crystal; symmetry; functional; result; measured
MgSnSe3; P4_2/mnm, No. 136; r2SCAN+rVV10; magnetization M 0.00 μB/atom; -
PbHgF4; P4/mmm, No. 123; r2SCAN; magnetization M 0.00 μB/atom; -
Cs2MnCrCl6; I4/mmm; r2SCAN+U+rVV10; V/N 26.4 Å^3/atom; -
CoNi3Pd4; P4/mmm; r2SCAN; V/N 12.9 Å^3/atom; -
MnAs2O6; P-31m, No. 162; r2SCAN+U+rVV10; "maximum magnetic moment on an individual atom 4.32 μB; magnetic polarization J 0.00 T; E(lowest non-FM order) − E(FM) -5 meV per magnetic atom"; -
elpasolite K2NaScF6; -; DD-r2SCANH; energy by which the lowest direct gap exceeds the band gap with the DD-r2SCANH functional 0.00 eV; -
Rb3IO5; Cmcm; r2SCAN; "mass density 4.40 g/cc; energy above the lowest-energy combination of other phases -51 meV/atom; E_coh 3.20 eV per atom"; -
CsCuZrTe3; P2/m, No. 10; r2SCAN+rVV10; "mass density 5.62 g/cc; energy above the lowest-energy combination of other phases 31 meV/atom; E_coh 4.01 eV per atom; density of states at the Fermi level 0.09 per eV per atom"; -
Na3OsO5; P3_121, No. 152; r2SCAN; E_form -1.55 eV per atom; -
calcium lanthanum sulphide; I-42d, No. 122; PBE; "mass density 4.50 g/cc; energy above the lowest-energy combination of other phases 13 meV/atom; E_coh 5.41 eV per atom"; CaLa2S4 (I-43d): density 4.524 g/cm³
CaFe2O4; Cmcm; r2SCAN+U; E_form -2.17 eV per atom; CaFe2O4 (Pnma): formation enthalpy -1480 kJ/mol (298 K, thermochemical tables)
Ba4Al11Sn12; I-43m, No. 217; r2SCAN+rVV10; E_form -0.25 eV per atom; -